crystal & symmetry & case & experiment & functional & intraband plasma frequency [eV] \\
\hline
Tm3Pd4Ge4 & Immm & - & - & r²SCAN, from the optical spectrum & 3.13 \\
B1 zirconium(III) nitride & - & - & ZrN (Fm-3m): plasma energy = 7.35 eV (film, 295 K, Drude-Lorentz fit to published optical spectra) & r²SCAN, from the optical spectrum & 8.89 \\
NbSe5 & Cmcm & - & - & r²SCAN+D4, from the optical spectrum & 3.33 \\
beryllium diboride (BeB2) & Cmcm & - & - & r²SCAN, from the optical spectrum & 5.27 \\
Al3AgY2 & R-3m & - & - & r²SCAN, from the optical spectrum & 4.53 \\
Sc2ZrN3 & C2/m & - & - & r²SCAN, from the optical spectrum & 5.63 \\
Co3Tb2Ge5 & Ibam & - & - & r²SCAN, from the optical spectrum & 2.73 \\
Sc3CaAsSe3 & Pm-3m & - & - & r²SCAN, from the optical spectrum & 4.25 \\
Nb4AlC2 & P63/mmc & wavelength: 633, thickness: 10 & - & r²SCAN, from the optical spectrum & 3.57 \\
ScTi2N & Cmmm & - & - & r²SCAN+rVV10, from the optical spectrum & 3.76 \\
Mn2Fe5Al & I4/mmm & wavelength: 633, thickness: 10 & - & r²SCAN, from the optical spectrum & 2.96 \\
In3Te2Se2 & C2/m & wavelength: 633, thickness: 10 & - & PBEsol, from the optical spectrum & 3.51 \\
Nb5Si4 & P41212 & - & - & r²SCAN, from the optical spectrum & 2.68 \\
HfSBr & R3m & wavelength: 633, thickness: 10 & - & r²SCAN, from the optical spectrum & 2.70 \\
Pd4Se & P-421c & - & - & r²SCAN+rVV10, from the optical spectrum & 2.61 \\
Bi2Sr & C2/m & - & - & r²SCAN+rVV10, from the optical spectrum & 3.66 \\
ZrHf4C4 & P-1 & - & - & r²SCAN, from the optical spectrum & 2.59 \\
LaMg4Zn2 & Cmmm & - & - & r²SCAN, from the optical spectrum & 4.97 \\
FeB-type zirconium monogermanide & - & - & - & r²SCAN+rVV10, from the optical spectrum & 2.51 \\
La2NF & R-3m & - & - & r²SCAN, from the optical spectrum & 4.21 \\
Zr5HfN3 & Cmmm & - & - & r²SCAN+rVV10, from the optical spectrum & 3.91 \\
Hf4N3 & R3m & - & - & r²SCAN, from the optical spectrum & 2.23 \\
Ruddlesden-Popper Fe2Sr3O7 & - & - & - & r²SCAN, from the optical spectrum & 2.55 \\
AlHf & P4/mmm & - & - & r²SCAN, from the optical spectrum & 5.79 \\